First-principles data

With HSE06 hybrid DFT, we obtain for Hf4Co (space group I4/m) (under 6 GPa pressure) a calculated Eg of 0.00 eV.
Calculations on InPt2Si2 (space group C2/m) with HSE06 hybrid DFT yield a calculated Eg of 0.00 eV.
Calculations on Ti2CO (space group P4/mmm) with HSE06 hybrid DFT (remark: without LO-TO splitting) yield a top zone-centre optical mode of 604 cm-1.
Calculations on Sn4CdS3Se2 (space group I4mm) with r2SCAN meta-GGA yield a cell volume per atom of 25.5 Å^3/atom.
Calculations on Pt (space group I4/mmm) with rSCAN (remark: doubtful: it includes the strain energy of another functional's geometry) yield a structural energy difference ΔE relative to the fcc phase of -8.10 meV/atom.
Calculations on Sr2As2O2S3 (space group C2/m) with r2SCAN meta-GGA yield a cell volume per atom of 20.4 Å^3/atom.
With HSE06 hybrid DFT, we obtain for Zr6RhNi (space group Pm-3) a heat of formation of -0.17 eV atom⁻¹.
Calculations on ScHf2N (space group Cmmm) (in the ScTi2N lattice) with r2SCAN meta-GGA yield an intrinsic resistivity at 300 K of 21.0 micro-ohm cm.
Calculations on CdGaBiSe (space group R3m) with DFT-LDA yield a heat of formation of -0.25 eV atom⁻¹.
Calculations on ordered InAs0.25P0.75 (space group Pm-3m) with PET-OMAD-S (machine-learned potential) yield a heat of formation of -0.02 eV atom⁻¹.
With HSE06 hybrid DFT, we obtain for Si6Sn2CGe3 (space group Fmm2) a heat of formation of 0.29 eV atom⁻¹.
Calculations on cubic perovskite KZnF3 with TPSS yield a cell volume per atom of 13.8 Å^3/atom. As measured, KZnF3 (Pm-3m) has a volume of 13.29 Å³/atom (diffraction).